Ni3Ag3In2 (space group Pm, no. 6)
functional: AM05
electronic density of states near the Fermi level (within about 0.2 eV): 0.526 states/eV per atom

GeBi2Te4 (space group R3m)
functional: rVV10
average volume per atom: 34.1 Å^3/atom
measured: GeBi2Te4 (R-3m): volume 29.61 Å³/atom (diffraction)

HgCd2S2Se (space group P3m1, no. 156)
functional: PBE0
theoretical min. direct gap: 1.632 eV

6H-GeC, started as P63mc (form 1)
functional: optB88-vdW
energy relative to the P3m1 phase: -0.95 meV atom⁻¹

VN (space group Fm-3m, no. 225), on the lattice of NbN
functional: PBEsol+SOC
theoretical E_gap: 0.00 eV
measured: unstrained VN (NaCl type, Fm-3m): band gap 0 eV (a metal, no gap)

CaPbTi2O6 (space group P4mm, no. 99)
functional: r2SCAN
ΔE_f: -3.00 eV per atom

Mg2CdZn3O6 (space group P3m1, no. 156), +3% biaxial strain in the (0001) plane, other dimensions held
functional: HSE06@PBE
theoretical E_gap: 1.93 eV

MgCd2ZnS4 (space group Pm, no. 6), +2.4% biaxial strain in the (001) plane
functional: r²SCAN+D4
average volume per atom: 23.5 Å^3/atom

W3Mo (space group Pm-3m, no. 221)
functional: PBEsol
ΔE_f: 0.48 eV per atom

rock-salt InN (space group Fm-3m, no. 225), -1.5% biaxial strain in the (001) plane
functional: PBEsol
remark: without LO-TO splitting
highest optical phonon frequency at Γ: 332 cm^-1
measured: InN (F-43m): highest zone-centre phonon 457 cm⁻¹ (film, Raman scattering)

Ba2CdO3 (space group C2/c, no. 15)
functional: MACE-MPA-0 (machine-learned potential)
lowest zone-center optical phonon frequency (negative if imaginary): 44.12 cm^-1

Ge3C (space group P3m1, no. 156)
functional: PBEsol
average volume per atom: 17.1 Å^3/atom

Sr2NiTeO6 (space group P4/mbm)
functional: PBE
ΔE_f: -1.74 eV per atom

Al7P6As (space group R3m)
functional: PBEsol
harmonic mean of the directional hole effective masses: 0.396 m_e

WSi3O8 (space group C2/m, no. 12)
functional: PBEsol
theoretical E_gap: 0.00 eV

WO3 (space group Pm-3m), +1.6% biaxial strain in the (001) plane
functional: HSE06@PBE
theoretical min. direct gap: 3.109 eV
measured: unstrained WO3 (P21/c): smallest direct gap 3.5 eV (direct optical gap, photoelectrochemical)